DFT results

| Formula | Symmetry | Case | Theory | Remark | Result | experimental value |
|---|---|---|---|---|---|---|
| potassium bismuth sulfide (KBiS2) | R-3m, rhombohedral | (10-10) slab, film thickness 3.6 Å | PBE+D3 | doubtful: it includes the strain energy of another functional's geometry | surface energy 0.6 J/m2 | - |
| TaSiC2 | R3m, rhombohedral | (11-20) slab, film thickness 4.8 Å | PBEsol | - | work function 4.5 eV | - |
| tungstenite (tungsten disulphide) | P63/mmc, hexagonal | neutral W-on-S antisite, simulation box of 24 atoms | r²SCAN | - | net spin moment of the cell 2 μB; largest spin moment on one atom 1.696 μB | - |
| BiSb3Se3Te3 | Cm, monoclinic | - | PET-OMat-S (machine-learned potential) | without LO-TO splitting | top optical phonon 183 cm-1 | - |
| Ag2CuAl2 intermetallic | Immm, orthorhombic | - | r²SCAN | - | density of states within about 0.4 eV of the Fermi level 0.298 states/eV per atom | - |
| sodium hexabromorhenate (Na2ReBr6) | - | two-dimensional (2D) nanosheet | PBEsol | - | net moment 0.3 μB/atom | - |
| palladium nickel silicide (PdNiSi4) | R-3m, rhombohedral | - | PBEsol | - | density of states within about 0.4 eV of the Fermi level 0.325 states/eV per atom | - |
| gamma-cuprous bromide | F-43m, cubic | - | PW91 | - | computed band gap 0.9 eV | band gap = 3.07 eV (1.6 K) |
| selenium (Se) | P3121, trigonal | - | PBE+D3(BJ) | - | lattice constant a 4.057 Å; lattice constant c 5.132 Å | a = 4.366, c = 4.959 Å (grey hexagonal) |
| Ti2AuCu intermetallic | P4mm, tetragonal | (110) slab, film thickness 9.0 Å | PBEsol | - | density of states within about 0.2 eV of the Fermi level 0.855 states/eV per atom | - |
| Al3NPSb | Cm, monoclinic | (010) slab, film thickness 7.3 Å | r2SCAN+D3(BJ) | - | electron affinity 3.8 eV | - |
| indium lithium oxide (InLiO) | P4/mmm, tetragonal | Hg atom occupying an In lattice site, substituted fraction x = 1/8 | PBEsol | - | density of states within about 0.4 eV of the Fermi level 0.185 states/eV per atom | - |
| C15 ZrMo2 | Fd-3m, cubic | neutral Mo-site vacancy, simulation box of 24 atoms | PBEsol | - | density of states within about 0.4 eV of the Fermi level 0.859 states/eV per atom | - |
| WMoSTe3 | P3m1 | Sb substituting for Te (site 1 of 3), 16.7% Sb | rev-vdW-DF2 | - | lattice constant a 3.395 Å; lattice constant c 13.82 Å; mean distance from the doped site to its 3 nearest neighbours 2.849 Å; change in volume per atom -1.272 % | - |
| zinc-blende ZnS | F-43m | (110) surface, 11.4 Å film | PBEsol | - | computed band gap 2.3 eV | bulk ZnS (β, F-43m): band gap = 3.66 eV |
| chalcopyrite silver indium diselenide | - | (110) slab, film thickness 4.4 Å | PBE+D3(BJ) | - | electron affinity 4.0 eV | - |
| ordered Sn0.1Ge0.1Si0.8C | C222, orthorhombic | - | PW91 | doubtful | hole mass (harmonic mean over directions) 0.507 m_e | - |
| ordered InSe0.5S0.5 | Pm, monoclinic | two-dimensional (2D) nanosheet, thickness of 2 layers | r2SCAN+D3(BJ) | - | cleavage energy 0.3 J/m2 | - |
| hafnium tungsten nitride (HfWN2) | P-3m1, trigonal | - | SevenNet-0 (machine-learned potential) | without LO-TO splitting | top optical phonon 653 cm-1 | - |
| ordered CsBr0.5I0.5 | P4/mmm, tetragonal | (110) slab, film thickness 15.5 Å | HSE06@PBE | - | computed smallest direct gap 4.587 eV | - |
| gallium telluride (Ga3Te4) | I41/amd, tetragonal | Ge atom occupying a Ga lattice site (6-fold site), substituted fraction x = 1/12 | PBE | - | substitution energy 0.3 eV | - |
| cubic potassium antimonide | - | neutral K-site vacancy (next to 8 K), 32-atom supercell, K-rich conditions | PET-OMat-S (machine-learned potential) | - | defect formation energy 0.0 eV | - |
| C15 HfNi2 | - | Co atom occupying a Ni lattice site, substituted fraction x = 1/16 | vdW-DF-cx | doubtful: it includes the strain energy of another functional's geometry | substitution energy 0.1 eV | - |
| ordered Ta0.5Nb0.5Se0.25S0.75Te | - | two-dimensional (2D) nanosheet | PET-OMAD-S (machine-learned potential) | - | energy of formation -0.7 eV/atom | - |